[GW (G₀W₀@PBEsol)] Cs₂PtBr₆ in Fm3̄m, cubic: calculated lowest direct bandgap = 3.489 eV; vs experiment: optical gap 1.88 eV (powder)
[DFT-PBE] ordered NiSi₀.₂₅Ge₀.₇₅ in Pm, monoclinic, +1% strain applied along the [100] axis: mean atomic volume = 13.4 Å3/atom
[DFT-r2SCAN] zinc blende BN, +1% biaxial strain parallel to (001): elastic strain energy = 3.130 meV/atom, average in-plane normal stress (+ tensile, − compressive) = 8.880 GPa
[PET-OMAD-S (machine-learned potential)] Mg₂InSbO₂ in I4/mmm, tetragonal, at p = 4 GPa: mean atomic volume = 15.5 Å3/atom
[DFT-PBEsol] Sn₃GeSi₂N₈ in Pm, monoclinic, +1% biaxial strain parallel to (001): distance from tin to the furthest atom in its first coordination sphere = 2.083 Å, out-of-plane strain ε⊥ for the (001) orientation = -0.883 %
[DFT-PBEsol] In₂AlSbAs₂ in P3m1, trigonal: min. optical phonon freq. at Γ (imag. as negative) = 28.68 cm⁻¹
[DFT-PBE] ordered Sn₀.₁Si₀.₉ in R3m, rhombohedral: mean atomic volume = 21.8 Å3/atom
[PBE+D3(BJ)] Sb₂S₂Te in I4/mmm, tetragonal: formation energy = -0.09 eV/atom